Simulation summary

- BaPbSe3 (I4/mcm): hybrid DFT (HSE06) calculated band gap Eg 0.0 eV
- Ag₃Sc₃Se₄Te₂ (C2/m, no. 12), +3.38% shear, axes [001] and [010]: HSEsol calculated band gap Eg 1.2 eV
- Br₃CsPb (Cmcm, no. 63): DFT (r2SCAN) calculated band gap Eg 3.2 eV
- BiSbSc₂Ti₂ (Cmcm, no. 63): hybrid DFT (HSE06) calculated band gap Eg 0.0 eV
- Ti3Pd5 (P4/mmm), -1.2% uniaxial strain along [100]: AM05 calculated band gap Eg 0.0 eV
- Mn2Ni2Au (P4/mbm), on the lattice of Ti2Ni2Au: HISS calculated band gap Eg 0.0 eV
- Be3N2 (P63/mmc), -1.5% biaxial strain in the (0001) plane: optB88-vdW calculated band gap Eg 3.5 eV [observed: Be3N2 (Ia-3): band gap = 3.8 eV (film, ellipsometry)]
- CsFI (I4/mmm, no. 139): EV93 calculated band gap Eg 2.2 eV